According to hybrid DFT (HSE06), InSb$_3$STe$_5$ in Cm has an electron effective mass m* of 0.20 m_e. According to MACE-MPA-0 (machine-learned potential), CdHfSiO5 in C2/c has a formation enthalpy of -2.82 eV atom⁻¹. According to DFT-PBEsol, ScTaCoSi$_2$ in C2/m (+1% biaxial strain parallel to (010)) has a volume of 14.6 A^3/atom. According to DFT (r2SCAN), V6MnCo in Cmmm (+0.75% biaxial strain in the (010) plane) has a volume of 12.4 A^3/atom. At the DFT-PBEsol level, KLaHf$_2$O$_6$ in Amm2 (pressure: 2.5 GPa) shows a longest K–X distance (X = first-shell neighbor) of 3.090 Å and a volume strain ε$_V$ of -1.507 %. According to DFT (r2SCAN), Y$_2$InGa$_2$N$_5$ in I4mm (lattice parameters set to Sc$_2$InGa$_2$N$_5$ values) has a mean NN distance of 2.067 Å and an average distance from the Y site to its 6 nearest neighbors of 2.276 Å. According to LAK, rock-salt YSe in Fm$\bar{3}$m (-0.8% uniaxial deformation along [001]) has a density of states N(E) averaged over approximately E$_F$ ± 0.2 eV of 0.507 states/eV per atom, a Fermi-surface average of v$_F$ of 8.314 10⁵ m/s, an energy relative to the unstrained structure of 1.039 meV per atom and a uniaxial normal stress (compression negative) of -1.498 GPa. According to WC, ordered Ta$_{0.625}$Nb$_{0.375}$ in P4/mmm (-0.75% biaxial strain parallel to (001)) has a computed bandgap energy of 0.00 eV. At the hybrid DFT (HSE06) level, TiNb$_5$NiPt in Pmm2 (+1.5% biaxial strain parallel to (100)) shows a density of states N(E) averaged over approximately E$_F$ ± 0.2 eV of 0.494 states/eV per atom, an energy relative to the unstrained structure of 9.120 meV per atom and an average of the two in-plane principal stresses (tension taken as positive) of 5.851 GPa. At the SevenNet-l3i5 (machine-learned potential) level, Au$_4$Co$_3$IrTe$_8$ in R$\bar{3}$m shows a volume of 25.9 A^3/atom. According to HSE06+D3(BJ), AuAgBr$_5$ in C2/m (-1.6% biaxial strain parallel to (100)) has a computed bandgap energy of 0.00 eV. According to DFT-PBEsol, Ba2Si3O8 in C2/m has an electron effective mass m* of 0.48 m_e. At the r2SCAN+SOC level, Sn$_2$Se in P6$_3$/mmc shows a formation enthalpy of -0.01 eV atom⁻¹. According to DFT-PBEsol, YLu$_2$TaO$_7$ in Cmcm (+0.75% biaxial strain parallel to (001)) has a hole eff. mass (directional harmonic avg.) of 1.598 m_e, an energy relative to the unstrained structure of 1.218 meV per atom and an average of the two in-plane principal stresses (tension taken as positive) of 2.325 GPa. According to DFT-PBEsol, Mn$_2$PtNi$_9$ in P4/mmm has a volume of 11.1 A^3/atom. At the HSE06+D3 level, Bi$_3$SbSeTe$_5$ in R3m shows a computed bandgap energy of 0.77 eV. At the optPBE-vdW level, Cu$_2$MnSiS$_3$Se in Cm (pressure: 2.5 GPa) shows a volume of 19.1 A^3/atom. According to DFT (r2SCAN), ordered Hf$_{0.5}$Zr$_{0.5}$NbO$_4$ in Cm has a volume of 13.2 A^3/atom. At the DFT-PBEsol level, RuCo$_4$ in I4/m shows a volume of 10.7 A^3/atom. At the DFT-PBEsol level, LaCuOS in P4/nmm shows a hole eff. mass (directional harmonic avg.) of 0.715 m_e. At the DFT (r2SCAN) level, LaNiGaSi in Cmcm shows an incompressibility of 100 GPa. According to PET-OMat-S+D3(BJ) (machine-learned potential), ZrSiS in P4/nmm (-2% biaxial strain in the (110) plane) has a volume of 16.0 A^3/atom. When unstrained ZrSiS (P4/nmm) is measured, the volume is 16.86 Å³/atom (diffraction). At the DFT (r2SCAN) level, MgFeIr in Imma (↑↓↑↓ spin order) shows a density of states N(E) averaged over approximately E$_F$ ± 0.4 eV of 0.767 states/eV per atom and a largest local spin magnetic moment μ$_{spin}$ of 2.921 μB. According to hybrid DFT (HSE06), TaV$_8$Mo in C2/m has a computed bandgap energy of 0.00 eV.